First-principles data

Y$_{2}$ZnS$_{4}$ (Pnma) | r²SCAN shifted to the HSE06 gap | refractive index at long wavelengths: 2.30 | electronic permittivity: 5.31 | refractive index at 589 nm: 2.42 | birefringence at long wavelengths: 0.013 | birefringence at 589 nm: 0.017 | Abbe number: 16
Cu$_{2}$(SO$_{4}$)$_{3}$ (C2/c) | r²SCAN shifted to the HSE06 gap | refractive index at long wavelengths: 2.59 | electronic permittivity: 6.71 | refractive index at 589 nm: 3.94 | birefringence at long wavelengths: 0.626 | birefringence at 589 nm: 2.298 | onset of direct absorption at 1 per μm: 1.55 eV
Dion–Jacobson RbNdTa$_{2}$O$_{7}$ (P4/mmm) | r²SCAN shifted to the HSE06 gap | refractive index at long wavelengths: 1.94 | electronic permittivity: 3.76 | refractive index at 589 nm: 1.97 | birefringence at long wavelengths: 0.047 | birefringence at 589 nm: 0.045 | Abbe number: 38
BaNiF$_{4}$ (Cmc2$_{1}$) | r²SCAN+U shifted to the HSE06 gap | refractive index at long wavelengths: 1.55 | electronic permittivity: 2.41 | refractive index at 589 nm: 1.56 | birefringence at long wavelengths: 0.024 | birefringence at 589 nm: 0.026 | Abbe number: 76
rock-salt KCl (Fm-3m) | r²SCAN+rVV10 shifted to the HSE06 gap | refractive index at long wavelengths: 1.54 | electronic permittivity: 2.38 | refractive index at 589 nm: 1.56 | Abbe number: 51 | onset of direct absorption at 1 per μm: 6.61 eV | calculated onset above band gap: 0.01 eV [experimental value: refractive index = 1.49 (at 1064 nm), electronic permittivity = 2.19]
monoclinic SmCu2O4 (C2/c) | r²SCAN shifted to the HSE06 gap | refractive index at long wavelengths: 2.59 | electronic permittivity: 6.72 | refractive index at 589 nm: 3.60 | birefringence at long wavelengths: 0.617 | birefringence at 589 nm: 1.077 | onset of direct absorption at 1 per μm: 1.89 eV
Lu15ScO24 (C2) | r²SCAN shifted to the HSE06 gap | refractive index at long wavelengths: 1.93 | electronic permittivity: 3.74 | refractive index at 589 nm: 1.96 | birefringence at long wavelengths: 0.003 | birefringence at 589 nm: 0.003 | Abbe number: 48
C4H16In2N2Sb2Se7 (C2/c) | r²SCAN+rVV10 shifted to the HSE06 gap | refractive index at long wavelengths: 2.28 | electronic permittivity: 5.22 | refractive index at 589 nm: 2.45 | birefringence at long wavelengths: 0.200 | birefringence at 589 nm: 0.264 | Abbe number: 9.8
BaMoAsO6 (P312) | r²SCAN+U shifted to the HSE06 gap | refractive index at long wavelengths: 2.05 | electronic permittivity: 4.21 | refractive index at 589 nm: 2.15 | birefringence at long wavelengths: 0.119 | birefringence at 589 nm: 0.170 | onset of direct absorption at 1 per μm: 2.41 eV
TbWB$_{4}$ (Pbam) | r²SCAN shifted to the HSE06 gap | refractive index at long wavelengths: 5.40 | electronic permittivity: 29.1 | refractive index at 589 nm: 3.79 | birefringence at long wavelengths: 0.492 | birefringence at 589 nm: 0.504 | onset of direct absorption at 1 per μm: 0.55 eV
K$_{2}$SrP$_{2}$O$_{6}$ (C2/m) | r²SCAN shifted to the HSE06 gap | refractive index at long wavelengths: 1.62 | electronic permittivity: 2.63 | refractive index at 589 nm: 1.64 | birefringence at long wavelengths: 0.004 | birefringence at 589 nm: 0.004 | Abbe number: 60
PbTe (P6$_{3}$/mmc) | r²SCAN shifted to the HSE06 gap+SOC | refractive index at long wavelengths: 4.05 | electronic permittivity: 16.4 | refractive index at 589 nm: 2.99 | birefringence at long wavelengths: 1.301 | birefringence at 589 nm: 0.346 | onset of direct absorption at 1 per μm: 0.63 eV [experimental value: PbTe (Fm-3m): electronic permittivity = 33 (300 K); PbTe (rock salt, Fm-3m): refractive index = 5.7 (300 K)]
Na$_{3}$MnV$_{3}$S$_{8}$ (R$\bar{3}$m) | r²SCAN shifted to the HSE06 gap | refractive index at long wavelengths: 3.24 | electronic permittivity: 10.5 | refractive index at 589 nm: 2.20 | birefringence at long wavelengths: 0.858 | birefringence at 589 nm: 0.221 | onset of direct absorption at 1 per μm: 0.90 eV
trigonal LiAgSiF6 (P-31c) | r²SCAN shifted to the HSE06 gap | refractive index at long wavelengths: 1.43 | electronic permittivity: 2.03 | refractive index at 589 nm: 1.43 | birefringence at long wavelengths: 0.002 | birefringence at 589 nm: 0.002 | Abbe number: 100
Tl$_{2}$CuHgBr$_{6}$ (C2/m) | r²SCAN+rVV10 shifted to the HSE06 gap | refractive index at long wavelengths: 2.24 | electronic permittivity: 5.02 | refractive index at 589 nm: 1.75 | birefringence at long wavelengths: 0.126 | birefringence at 589 nm: 1.217 | onset of direct absorption at 1 per μm: 1.91 eV
Na$_{3}$Li$_{3}$MgBr$_{8}$ (R$\bar{3}$m) | r²SCAN+rVV10 shifted to the HSE06 gap | refractive index at long wavelengths: 1.76 | electronic permittivity: 3.10 | refractive index at 589 nm: 1.79 | birefringence at long wavelengths: 0.002 | birefringence at 589 nm: 0.002 | Abbe number: 38
KCd$_{2}$AcF$_{8}$ (I$\bar{4}$m2) | r²SCAN shifted to the HSE06 gap | refractive index at long wavelengths: 1.54 | electronic permittivity: 2.37 | refractive index at 589 nm: 1.55 | birefringence at long wavelengths: 0.004 | birefringence at 589 nm: 0.004 | Abbe number: 79
TlBiGeS$_{3}$ (P2$_{1}$/m) | r²SCAN+rVV10 shifted to the HSE06 gap | refractive index at long wavelengths: 3.39 | electronic permittivity: 11.5 | refractive index at 589 nm: 4.20 | birefringence at long wavelengths: 0.382 | birefringence at 589 nm: 0.742 | onset of direct absorption at 1 per μm: 1.53 eV
CoAlTeO$_{6}$ (C2/c) | r²SCAN+U shifted to the HSE06 gap | refractive index at long wavelengths: 2.19 | electronic permittivity: 4.80 | refractive index at 589 nm: 2.47 | birefringence at long wavelengths: 0.047 | birefringence at 589 nm: 0.156 | onset of direct absorption at 1 per μm: 2.38 eV
(ClF$_{2}$)(AsF$_{6}$) (C2/c) | r²SCAN+rVV10 shifted to the HSE06 gap | refractive index at long wavelengths: 1.50 | electronic permittivity: 2.26 | refractive index at 589 nm: 1.52 | birefringence at long wavelengths: 0.195 | birefringence at 589 nm: 0.208 | Abbe number: 52
SrAgAlF$_{6}$ (P$\bar{3}$1c) | r²SCAN shifted to the HSE06 gap | refractive index at long wavelengths: 1.48 | electronic permittivity: 2.20 | refractive index at 589 nm: 1.49 | birefringence at long wavelengths: 0.014 | birefringence at 589 nm: 0.014 | Abbe number: 84
LaZrSbO$_{6}$ (P312) | r²SCAN shifted to the HSE06 gap | refractive index at long wavelengths: 1.91 | electronic permittivity: 3.67 | refractive index at 589 nm: 1.95 | birefringence at long wavelengths: 0.069 | birefringence at 589 nm: 0.074 | Abbe number: 42
La$_{3}$SbO$_{4}$Cl$_{4}$ (Pmm2) | r²SCAN shifted to the HSE06 gap | refractive index at long wavelengths: 2.03 | electronic permittivity: 4.12 | refractive index at 589 nm: 2.07 | birefringence at long wavelengths: 0.068 | birefringence at 589 nm: 0.072 | Abbe number: 34
KBaPuO$_{4}$ (I4mm) | r²SCAN shifted to the HSE06 gap | refractive index at long wavelengths: 1.94 | electronic permittivity: 3.75 | refractive index at 589 nm: 1.99 | birefringence at long wavelengths: 0.131 | birefringence at 589 nm: 0.138 | Abbe number: 21